With r²SCAN+rVV10, we obtain for SrSI in C2/m an atomic volume of 36 Å^3/atom.
With r2SCAN, we obtain for AlIr₃Y₂ in R-3m an elastic shear modulus of 69 GPa and an E-modulus of 183 GPa.
Calculations on Co₃Fe₄ in R-3m with r2SCAN yield a compression modulus of 198 GPa.
With DD-RSH-CAM with spin-orbit coupling, we obtain for Bi₂Sr₄O in I4mm a calculated band gap Eg of 1.0 eV.
Calculations on a dilute Se solute in Ti7TaC8 in Fm-3m with r2SCAN yield a solution energy of Se on the C site of 0.47 eV, a solution energy of Se on the C site at saturation of 2.42 eV and a Se_C defect relaxation volume ΔV_rel of 13.1 Å³.
Calculations on the (0001) surface of In3SnO6 in R-3 with r2SCAN yield an E_vac − EF of 4.0 eV.
Calculations on MgP₄ in P2₁/c with r²SCAN+rVV10 yield an atomic volume of 20 Å^3/atom. In experiments on it, the volume is 19.46 Å³/atom (diffraction).
With the study of adsorption in HSE06+D4 (starting from r²SCAN+rVV10's structures), we obtain for the (001) surface plane of SnBeCu₂Te₄ in I-42m (slab: large) (remark: at this coverage) a ΔE_ads of H (HSE06-D4) of 0.96 eV.
Calculations on Cu₂PbO₂ in C2/c with HSE06 yield a calculated band gap Eg of 1.6 eV. Experiment gives it a band gap of 1.7 eV (powder, optical measurement).
With r2SCAN, we obtain for the (011) surface plane of Ni₂GeSi in P2₁/m (no spin) an E_vac − EF of 4.8 eV.
With r2SCAN, we obtain for the (101) surface plane of Ge₂OsSi₂₁O₄₈ in P1 a specific surface energy of 1.1 J/m2.
Calculations on AlCo₄Mn₃ in I4/mmm with r²SCAN+rVV10 yield a ρ_calc of 7.86 g/cm^3, a formation energy with respect to competing phases of 38 meV/atom, a cohesive energy of 4.50 eV per atom and a DOS at the Fermi level of 0.50 per eV per atom.
Calculations on CoFe₅ in Cmmm with r2SCAN yield an atomic volume of 12 Å^3/atom.
With r2SCAN, we obtain for CuLaS₂ in P2₁/c a magnetization M of 0.0 μ_B/atom.
Calculations on AgPrAsP in P2₁/m with HSE06 (remark: 4f levels left out) yield a calculated band gap Eg of 0.0 eV.
With r²SCAN+rVV10, we obtain for AgZnGaTe3 in Cc an enthalpy of formation of -0.4 eV per atom.
Calculations on Ti3InO in Cmcm with r²SCAN+rVV10 yield an elongation of the equilibrium morphology of 1, a flatness of the equilibrium crystal shape of 1.028, an area fraction of the dominant facet family in the Wulff shape of 26 %, a Wulff-averaged surface energy of 1.96 J/m2, a formation energy of a 5 nm nanoparticle of -1.081 eV per atom and an equilibrium morphology sphericity of 0.95.
Calculations on SnNi₇B₁₆O₃₂ in C2 with r²SCAN+U yield a maximum on-site magnetic moment of 1.73 Bohr magnetons, a μ_0M_s of 0.05 T and an energy advantage of parallel spin alignment over the best alternative arrangement of -5 meV per magnetic atom.
With r2SCAN, we obtain for the (301) surface plane of Ga₂Nb₃ in P4/mbm a specific surface energy of 2.5 J/m2.
With r²SCAN+rVV10, we obtain for a neutral Cd vacancy in Cd5Al2Te8 in I-4m2 (Cd-rich) a formation energy of 1.8 eV.
Calculations on W₁₇PbSe₃₆ in P-6m2 with r²SCAN+rVV10 (remark: the magnetic order is undecided) yield a maximum on-site magnetic moment of 0.18 Bohr magnetons, a μ_0M_s of 0.02 T and an energy advantage of parallel spin alignment over the best alternative arrangement of 0.0 meV per magnetic atom.
Calculations on S₇F₄₈Te in Im-3m with rev-vdW-DF2 yield an enthalpy of formation of -1.8 eV per atom.
Calculations on the (20-1) surface plane of NiTi₂Si₂ in C2/m with the study of adsorption in HSE06 (starting from r²SCAN's structures) yield an E_ads(Cl) from HSE06 of -2.001 eV.
With r²SCAN+rVV10, we obtain for SnHgSe in P2₁/m a magnetization M of 0.0 μ_B/atom.
With r2SCAN, we obtain for cubic perovskite FeBaO₃ a maximum on-site magnetic moment of 3.29 Bohr magnetons, a μ_0M_s of 0.76 T, an absolute spin polarisation at the Fermi level of 98 % and an energy advantage of parallel spin alignment over the best alternative arrangement of 14 meV per magnetic atom. As measured, FeBaO3 (Pm-3m) has a saturation moment per atom of 0.7 μB (cubic perovskite, powder, in a saturating field, magnetisation).
With r2SCAN, we obtain for Bi₈Ni₃Gd₄ in P-42m a ρ_calc of 10.63 g/cm^3, a formation energy with respect to competing phases of 29 meV/atom, a cohesive energy of 3.77 eV per atom and a DOS at the Fermi level of 0.51 per eV per atom.
Calculations on SrNi2Sb2 in I4/mmm with r²SCAN+rVV10 yield a magnetization M of 0.0 μ_B/atom.
Calculations on the (100) surface plane of Zn₃LaAs₃ in Pnma with r²SCAN+D4 yield a VBM depth below vacuum of 4.6 eV.
With LDA, we obtain for the (221) surface plane of Mo₃W in Fm-3m a specific surface energy of 3.6 J/m2.
With r2SCAN, we obtain for the (0001) surface plane of Dy₃Nd in P6₃/mmc a r2SCAN energy change on adsorption of H₂ without dissociation of -0.18 eV.
Calculations on BaGe3 in I4/mmm (no spin) with r2SCAN yield a calculated band gap Eg of 0.0 eV. Experimentally, BaGe3 (I4/mmm) has a band gap of 0 eV (a metal, no gap).
With G0W0@HSE06, we obtain for B20 RuGe (start: HSE06) a minimum direct G0W0 band gap (HSE06 starting point) of 0.57 eV and a minimum direct gap minus fundamental gap (G0W0 on HSE06) of 0.12 eV. As measured, RuGe (P213) has a band gap of 0.15 eV (B20 cubic, ceramic, electrical resistivity).